1. WMoPt2 (space group Pm): PET-MAD-S 1.6 (machine-learned potential) bulk modulus K 273 GPa
2. MnCu2In (space group Fm-3m): PW91 density of states N(E) averaged over approximately EF ± 0.2 eV 0.356 states/eV per atom, average electron speed at the Fermi level 7.604 10⁵ m/s, near-EF spin polarization -12.20 %, largest single-site spin moment (m_max) 3.554 Bohr magnetons
3. AlBaSi (space group P-6m2, #187), -1.5% biaxial strain in the (0001) plane: AM05 cell volume per atom 26 Å^3/atom
4. Al2AsGaP2 (space group Imm2, #44), +3% shear strain between [001] and [100]: DFT-PBE lowest Γ-point phonon frequency excluding acoustic modes (imaginary reported as negative) 100.7 cm⁻¹
5. AlCoCuW (space group P4mm, #99), +2% uniaxial strain along [100]: MACE-MPA-0 (machine-learned potential) cell volume per atom 13 Å^3/atom
6. Al4P2AsSb (space group Cm): DFT-r2SCAN VRH shear modulus G 43.96 GPa, aggregate Young's modulus Y (VRH) 110.4 GPa, νH 0.256, empirical-model Hv 6.638 GPa, vL (polycrystal) 6.385 km s⁻¹
7. O6Pb2SnZr (space group R3m, #160): revPBE directionally averaged hole effective mass (harmonic mean) 1.905 mₑ, relative energy vs. the Pmm2 polymorph -19.23 meV/atom
8. CuGeInSe4 (space group I-4, #82), +1% biaxial strain in the (001) plane: AM05 E(ε) − E(0) 0.589 meV/atom, average in-plane normal stress (+ tensile, − compressive) 0.374 GPa
9. Na2NiF6 (space group Fm-3m): vdW-DF-cx cell volume per atom 12 Å^3/atom
10. MnSe4Y2 (space group Fd-3m, #227): DFT-PBE (remark: without LO-TO splitting) highest optical phonon frequency at Γ 225 cm⁻¹
11. CdHgS2 (space group P3m1), -3.6% biaxial strain in the (10-10) plane, other dimensions held: PET-OMAD-S (machine-learned potential) lowest Γ-point phonon frequency excluding acoustic modes (imaginary reported as negative) 15.47 cm⁻¹
12. tetragonal PbTiO3 (space group P4mm), +1.6% uniaxial strain along [110]: DFT-PBE (remark: doubtful: it relaxed to a cell whose proportions differ from the given one's by over 8%; without LO-TO splitting) highest optical phonon frequency at Γ 738 cm⁻¹; vs measured: unstrained PbTiO3 (tetragonal, P4mm): highest zone-centre phonon 794 cm⁻¹ (single crystal, A1(LO3) mode, Raman)
13. yttrium orthoscandate (space group P3m1, #156): DFT-HSE06 computed band-gap energy 5.2 eV; vs measured: YScO3 (phase not stated): band gap 5.8 eV (film, co-sputtered on Ge)
14. Ti (space group Im-3m): SevenNet-l3i5 (machine-learned potential) (remark: doubtful: the cell is unstable against strain in DFT) VRH shear modulus G 7.95 GPa, aggregate Young's modulus Y (VRH) 23.25 GPa, νH 0.462, vL (polycrystal) 4.929 km s⁻¹, transverse wave speed cT in a polycrystalline solid 1.311 km s⁻¹, elastic Debye temperature θD 172.6 K; vs measured: shear modulus 15.3 GPa (β (bcc), 1273 K, average computed from measured single-crystal constants); Ti (P63/mmc): Young's modulus 120 GPa (typical value), transverse speed of sound 3.12 km/s, Debye temperature 420 K (compiled low-temperature limit); Ti (phase not stated): longitudinal speed of sound 6070 m/s (polycrystal, 293 K, isotropic, unbounded solid); Ti (α (hcp), P63/mmc): Poisson's ratio 0.33 (293 K)
15. Co3Pd (space group C2/m, #12): DFT-PBE E_f 0.1 eV/atom
16. Ga3AlN4 (space group Cm), -2% biaxial strain in the (010) plane: DFT-PBE E(ε) − E(0) 10.90 meV/atom, average in-plane normal stress (+ tensile, − compressive) -7.542 GPa
17. HfSi2Ti (space group P2_1/m, #11), -0.8% uniaxial strain along [100]: DFT-PBE maximum first-shell bond length around titanium 2.833 angstrom, average transverse strain 0.184 %
18. Ga2SSe, two-dimensional structure: DFT-r2SCAN (remark: doubtful) ionization energy 6.3 eV
19. table salt, on the lattice of NaBr: GW (G0W0@PBE) computed direct band gap 7.501 eV; vs measured: unstrained NaCl (rocksalt, Fm-3m): band gap 8.4 eV (80 K, direct, Γ15(3/2)-Γ1 interband threshold, optical absorption)
20. Au2Ni5 (space group C2/m, #12), -3% biaxial strain in the (001) plane: DFT-PBE a-axis length 8.126 angstrom, lattice parameter b 3.551 angstrom, lattice parameter c 6.209 angstrom, crystal density 12.86 g/cm^3, ⟨dNN⟩ 2.528 angstrom, distance from nickel to the closest atom in its first coordination shell 2.499 angstrom
21. lanthanum silver oxysulfide (space group P3m1, #156), +4.5% shear strain between [1-100] and [0001]: DFT-PBE ⟨dNN⟩ 2.425 angstrom, distance from silver to the closest atom in its first coordination shell 2.426 angstrom, maximum first-shell bond length around silver 2.427 angstrom
22. InKP2Te7 (space group C2, #5): DFT-r2SCAN density of states N(E) averaged over approximately EF ± 0.4 eV 0.288 states/eV per atom
23. AgSTeY (space group Pmm2, #25): AM05 cell volume per atom 25 Å^3/atom
24. CHfNbSi (space group R3m, #160): optB88-vdW cell volume per atom 15 Å^3/atom